Simulation summary

| Formula | Space group | System | Functional | Remark | Formation energy per atom [eV/atom] | experiment |
|---|---|---|---|---|---|---|
| CuSbSe2 | R3m, No. 160 | - | GGA-PBE | - | -0.02 | CuSbSe2 (Pnma): formation enthalpy -0.2552 eV/atom (powder, 298 K, EMF) |
| AgNiPI | R3m | - | PET-OMat-S (machine-learned potential) | - | 0.08 | - |
| GaAs | P63/mmc, No. 194 | - | DFT-LDA | - | -0.03 | GaAs (F-43m): formation enthalpy -71 kJ/mol (298 K) |
| ordered Hf0.75Zr0.25N | C2/m, No. 12 | C2/m-ordered, unlike-pair fraction 46% | GGA-PBEsol | - | -1.98 | - |
| Sr2HfSnO6 | P4/mmm, No. 123 | - | DFT-LDA | doubtful: it includes the strain energy of another functional's geometry | -3.17 | - |
| Ge3Si | P-4m2 | - | GGA-PBEsol | - | 0.01 | - |
| SrSnSe2 | Imma, No. 74 | - | GGA-PBE | - | -1.23 | - |
| LiAlO2 | R-3m, No. 166 | - | GGA-PBE | - | -2.51 | LiAlO2 (P41212): formation enthalpy -1190 kJ/mol (298 K, Kubaschewski's thermochemical tables) |
| AlB7P8 | Imm2, No. 44 | - | DFT-LDA | - | 0.21 | - |
| KLaNbRuO6 | F-43m, No. 216 | - | vdW-DF-cx | doubtful: it includes the strain energy of another functional's geometry | -2.56 | - |
| Mg3WO6 | R-3, No. 148 | - | r2SCAN meta-GGA | - | -2.79 | - |
| ordered In0.75Al0.25As | Pmmm, No. 47 | - | DFT-LDA | - | 0.05 | - |